First-principles data

Compound, Space group, Functional, Remark, Formation energy from the elements [eV atom⁻¹], measured
Ti-Co-Ni-Cu compound TiCoNiCu, Pmmm, SevenNet-0 (machine-learned potential), -, -0.24, -
Ta3VNi2, Fmm2, HSE06, -, -0.13, -
RbPbAs (rubidium lead arsenide), P63mc, rSCAN, doubtful: it includes the strain energy of another functional's geometry, -0.45, -
MgHfPb2O6, F-43m, r²SCAN+rVV10, -, -1.90, -
Hf2ZrSn2Se10 (hafnium zirconium tin selenide), P-3m1, r²SCAN+D3(BJ), -, -1.12, -
Sn2PtS4Se2, C2/m, rVV10, -, -0.46, -
F1 O3 Sr2 Y1, P4/nmm, r2SCAN, -, -3.48, -
CrAl2Mo2C5, R3m, SevenNet-0 (machine-learned potential), -, 0.13, -
Y3AsO6, R-3, PBEsol, -, -3.00, -
PbHg3Te4 (lead mercury telluride), Cm, PET-MAD-S 1.6 (machine-learned potential), doubtful: a label or description may not fit the structure that was computed, -0.21, -
Ni2CoAl4, R-3m, MACE-MPA-0 (machine-learned potential), doubtful: it relaxed to a cell whose proportions differ from the given one's by over 8%, -0.23, -
alpha-Mg2C3, -, revTPSS, -, 0.03, formation enthalpy = 79.5 kJ/mol (quoted from the NIST-JANAF tables)